Simulation summary

Ba3Pb3Sr2Ta4O18 (P-6) / DFT-LDA (remark: doubtful: it includes the strain energy of another functional's geometry) / energy of mixing ΔE_mix (reference states: Ba3SrTa2O9 and Pb3SrTa2O9, both in space group P63/m) 5.212 meV per atom
CaPdPtGa2 (I-4m2) / PET-OMat-S (machine-learned potential) / bulk modulus B_0 81 GPa
In4Al3N7 (R3m) / RS-DDH / calculated energy band gap 1.6 eV
CaZn4Te5 (I-4m2) / PET-OMAD-S (machine-learned potential) (remark: without LO-TO splitting) / highest Γ-point phonon frequency 245 cm-1
SrZn2AlSi (Imm2) / hybrid DFT (HSE06) / calculated energy band gap 0.0 eV
Sc2InN3 (Immm), +3% uniaxial strain parallel to [100] / PBEsol on HSE06 bands + SOC / electron mobility (directional average, 300 K) 256.8 cm²/(V s) / electron mobility parallel to the applied stress at 300 K 278.3 cm²/(V s) / average μ_e perpendicular to the stress direction at T = 300 K 246.1 cm²/(V s) / Tr(μ_h)/3 at T = 300 K 121.8 cm²/(V s) / hole mobility along the stress direction at 300 K 59.67 cm²/(V s) / average μ_h normal to the stress axis at 300 K 152.9 cm²/(V s)
ZrNi2P2 (I4/mmm) / CHGNet 0.3.0 (machine-learned potential) (remark: without LO-TO splitting) / highest Γ-point phonon frequency 321 cm-1
TiPtCu2 (Cmcm) / SevenNet-0 (machine-learned potential) / formation energy -0.5 eV per atom
Pb3SnSe2S2 (C2/m) / DFT (r2SCAN) / highest phonon frequency at q = 0 for the cell used in the calculation 196.4 cm-1 / energy of mixing ΔE_mix (reference states: Pb3SnS4 and Pb3SnSe4, both in space group C2/m) 7.180 meV per atom
Rb2NaAsCl6 (Fm-3m) / evGW0@r²SCAN / photon energy at which the absorption coefficient reaches 10 μm⁻¹ 5.592 eV / 589 nm reflectivity 7.991 % / index of refraction at 589 nm 1.788 / absorption index k at 589 nm 0.000 / index of refraction at 193 nm 2.365 / absorption index k at 193 nm 1.192
HfCu5Al (P4/mmm) / DFT (r2SCAN) / volume 14 A^3/atom
CdI2-type SiS2 (P-3m1) / HSE06+D3(BJ) / calculated energy band gap 2.2 eV
KHO (Cmc21) / DD-r²SCANH / calculated direct gap E_g,dir 8.251 eV
moganite (SiO2) (C2/c), -1.5% biaxial strain in the (100) plane / BKS (force field) (remark: doubtful) / E(ε) − E(0) 2.451 meV per atom / mean biaxial stress (tension positive) -1.941 GPa
CuGePO (R3m) / DFT (PBEsol) (remark: without LO-TO splitting) / highest Γ-point phonon frequency 645 cm-1
La3CoSn (Pm-3m) / PBEsol+DMFT / maximum dynamically screened moment of a d shell in the paramagnetic state 0.062 μB / largest unscreened (instantaneous) d-shell local moment 1.370 μB / mass enhancement m*/m 1.035
cotunnite hafnium(IV) oxide (Pnma), -2.4% equibiaxial strain in (001) / MS-B86bl / volume 10 A^3/atom [experiment: unstrained HfO2 (P21/c): volume = 11.53 Å³/atom (diffraction)]
Sr2HgO2Br2 (C2/m) / DFT (r2SCAN) / formation energy -2.2 eV per atom
Ta2GeC (P63/mmc) / hybrid DFT (HSE06) / near-Fermi-level density of states (DOS, window half-width ≈ 0.2 eV) 0.230 states/eV per atom / G_Hill 120.4 GPa / Hill-averaged Young's modulus 307.1 GPa / C11 339.8 GPa / C12 160.3 GPa / C13 178.9 GPa
BaAs (P-6m2) / SG4 (remark: doubtful: the gap is so narrow that the bands may be crossed or inverted) / calculated energy band gap 0.1 eV
HfAuCoZn (F-43m) / DFT (r2SCAN) (remark: not the ground state) / net spin moment 0.5 Bohr magnetons per atom
Ba2Ag3Ga (Pmm2) / hybrid DFT (HSE06) / formation energy -0.3 eV per atom
Y5Pb2O12 (C2/m) / MACE-MPA-0 (machine-learned potential) (remark: without LO-TO splitting) / highest Γ-point phonon frequency 612 cm-1
ordered YClI1.5Br0.5 (P1) / rVV10 / calculated energy band gap 2.7 eV
ScHfTaO6 (P42nm), +4.5% uniaxial strain along [100] / DFT (PBEsol) (remark: without LO-TO splitting) / highest Γ-point phonon frequency 805 cm-1
Ca2CdTeO6 (R3) / DFT (r2SCAN) / frequency of the lowest Γ-point optical mode (negative values denote imaginary frequencies) 126.6 cm-1 / average electronic part of the relative permittivity 3.770 / static refractive index n(0) averaged over directions 1.942 / refractive index difference n_e − n_o -0.024
FrCoF6 (R-3) / DFT (PBEsol) / v_t (polycrystal) 0.978 km/s / θ_D from the mean sound velocity 126.1 K
K2HfF4BrCl (Cm) / DFT (PBEsol) / frequency of the lowest Γ-point optical mode (negative values denote imaginary frequencies) 35.45 cm-1 / average electronic part of the relative permittivity 2.482 / static refractive index n(0) averaged over directions 1.575
Ag2Sn (C2/c) / DFT (PBEsol) / average nearest-neighbor distance at the 12-coordinate Sn site 3.007 Å
TaNbCTe2 (C2/m) / r²SCAN+D3(BJ) / calculated energy band gap 0.0 eV
AuCuAl2Se4 (I-4) / hybrid DFT (HSE06) / frequency of the lowest Γ-point optical mode (negative values denote imaginary frequencies) 25.68 cm-1
TiMnRhSn (F-43m) / DFT (r2SCAN) / unit-cell parameter a 6.173 Å / ρ_calc 9.160 g cm⁻³ / ⟨d_NN⟩ 2.673 Å / mean separation ⟨d⟩ between rhodium and its 8 closest neighbors 2.673 Å